First-principles data

With DFT (r2SCAN), we obtain for orthorhombic MgZnSiO<sub>4</sub> (Pnma) a computed band gap of 4.05 eV.
Calculations on MgCd2O3 (Immm) with DFT (r2SCAN) yield a density of 6.91 g/cm³, an energy above competing phases of 70 meV/atom and a cohesive energy of 3.82 eV/atom.
With DFT (r2SCAN), we obtain for the (001) surface of BaSc4Ir3Cu (P4/nmm) a work function of 2.22 eV.
Calculations on rhombohedral SrSnF<sub>6</sub> (R-3) with DFT (r2SCAN) yield an energy of formation of -3.32 eV per atom.
Calculations on orthorhombic Li<sub>3</sub>CuS<sub>2</sub> (Ibam) with hybrid DFT (HSE06) yield a net moment of 0.00 μB per atom.
Calculations on tetragonal praseodymium tetraboride (P4/mbm) with DFT (r2SCAN) yield an energy of formation of -0.60 eV per atom.
Calculations on triclinic GdAg<sub>15</sub>Al<sub>7</sub>[BO<sub>3</sub>(OH)](BO<sub>4</sub>)<sub>7</sub> (P1) with DFT (r2SCAN) yield an energy of formation of -1.88 eV per atom.
With DFT (r2SCAN), we obtain for orthorhombic NaHf<sub>2</sub>Ta<sub>4</sub>Bi<sub>2</sub> (Pmmm) a net moment of 0.00 μB per atom.
With r2SCAN+rVV10, we obtain for interstitial H in InAl2As3 (Cc) a binding energy of one added H atom of -1.91 eV, a volume that one added H atom takes up of 13.1 Å³ and a change of the cell's net moment with one H atom added of 0.00 μB.
Calculations on orthorhombic YHf<sub>3</sub>N<sub>5</sub> (Cmcm) with DFT-PBEsol yield a computed band gap of 0.18 eV.
Calculations on tetragonal BaLa<sub>5</sub>AlSiN<sub>2</sub> (P4/mmm) with DFT (r2SCAN) yield a volume of 27.0 Å³ per atom.
Calculations on tetragonal ZrSn<sub>3</sub>O<sub>8</sub> (P-42<sub>1</sub>m) with DFT (r2SCAN) yield a density of 6.48 g/cm³, an energy above competing phases of 26 meV/atom and a cohesive energy of 5.49 eV/atom.
With DFT (r2SCAN), we obtain for cubic Cu<sub>2</sub>Cr<sub>3</sub>IrSe<sub>8</sub> (P4<sub>3</sub>32) an energy of formation of -0.62 eV per atom.
With DFT (r2SCAN), we obtain for cubic Ti<sub>3</sub>NbC<sub>4</sub> (Pm-3m) a density of 5.64 g/cm³, an energy above competing phases of 3 meV/atom and a states at Fermi level of 0.23 per eV per atom.
Calculations on rhombohedral U<sub>2</sub>BiSe (R-3m) with DFT (r2SCAN) yield a largest atomic moment of 2.72 μB, a magnetisation of 0.00 T, a size of the spin polarisation at Fermi level of 0.00 % and a lead of parallel spins over the best other order of -31 meV per magnetic atom.
With the study of a defect (r2SCAN, against HSE06's band edges), we obtain for the H<sub>i</sub> defect in trigonal KCuMgTe<sub>2</sub> (P3m1) a defect's formation energy in mid-gap, under the growth that favours it of 0.99 eV.
Calculations on monoclinic Y<sub>2</sub>Si<sub>3</sub>O<sub>3</sub>N<sub>4</sub> (P2<sub>1</sub>) with an estimate of Ce³⁺'s light (r2SCAN+U ΔSCF and a learned potential's force constants) yield an estimated Stokes shift of Ce³⁺ of 0.22 eV and an estimated width of each of Ce³⁺'s two emission bands at 300 K of 200 meV.
With DFT (r2SCAN), we obtain for Y3PON4 (I4/mcm) a density of 5.73 g/cm³, an energy above competing phases of -12 meV/atom and a cohesive energy of 6.23 eV/atom.
Calculations on orthorhombic Zr<sub>2</sub>N<sub>2</sub>Po (Pnma) with r2SCAN+rVV10 yield a net moment of 0.00 μB per atom.
With PBEsol, with faces that a learned potential relaxed and DFT didn't, we obtain for MgIn2Te4 (I-4) a formation energy of a 5 nm particle, from slabs that a learned potential relaxed and DFT didn't of -0.286 eV per atom.
Calculations on orthorhombic Nd<sub>5</sub>NiBi<sub>2</sub> (Pbam) with DFT (r2SCAN) yield a shear modulus of 27 GPa and a Young's modulus of 70 GPa.
Calculations on pyrite-type cadmium peroxide with hybrid DFT (HSE06) yield a computed least direct gap of 3.08 eV, a density of 6.38 g/cm³ and an energy above competing phases of 177 meV/atom.
With r2SCAN+rVV10, we obtain for Tl2In2SeS3 (C2/c) an energy of formation of -0.67 eV per atom.
Calculations on rhombohedral ordered CoGe<sub>0.75</sub>Si<sub>0.25</sub> (R3) with DFT (r2SCAN) yield a density of 8.61 g/cm³, an energy above competing phases of 86 meV/atom, a cohesive energy of 4.50 eV/atom and a states at Fermi level of 0.21 per eV per atom.
Calculations on Sr2Ni2ScO4Cl2F (Cmcm) with r2SCAN+rVV10 yield a mean electron mass of 4.16 electron masses.
Calculations on alpha-Fe2O3 (R-3c) with hybrid DFT (HSE06) yield a computed band gap of 3.42 eV. In experiments on it, the band gap is 2.2 eV (hematite, direct).
With DFT-PBEsol, we obtain for hexagonal NbPd<sub>3</sub> (P6<sub>3</sub>/mmc) a volume of 15.0 Å³ per atom. Experiment gives NbPd3 (I4/mmm) a volume of 14.90 Å³/atom (diffraction).
Calculations on orthorhombic Cs<sub>3</sub>CuWS<sub>5</sub> (Pnma) with r2SCAN+rVV10 yield a computed least direct gap of 0.84 eV.
Calculations on double perovskite MoCoBa₂O₆ with r2SCAN+U yield an energy of formation of -2.50 eV per atom.
Calculations on tetragonal ordered In<sub>0.5</sub>Ga<sub>0.5</sub>P (P-42c) with HSE06 with spin-orbit coupling yield a band gap with spin-orbit coupling in HSE06 of 1.84 eV, a split-off energy of the valence edge in HSE06 of 0.115 eV, a spin splitting at the valence edge in HSE06 of 0.000 meV, a linear coefficient of the valence edge's spin splitting in HSE06 of 0.00 eV Å, a share of Rashba's pattern in the valence edge's spins in HSE06 of 0.00 % and a spin splitting at the conduction edge in HSE06 of 0.000 meV. Experimentally, In0.5Ga0.5P (phase not stated) has a band gap of 1.83 eV (p-type layer in tandem cell).
Calculations on tetragonal W<sub>5</sub>Ge<sub>2</sub> (I4/mmm) with DFT (r2SCAN) yield an energy of formation of 0.07 eV per atom.
Calculations on the (001) surface of Mn31ReN32 (Pm-3m) (slab: large) with DFT (r2SCAN) yield an adsorption energy of H by r2SCAN of -0.34 eV, an adsorption energy of S by r2SCAN of 0.34 eV and an adsorption energy of H less that of S by r2SCAN of -0.69 eV.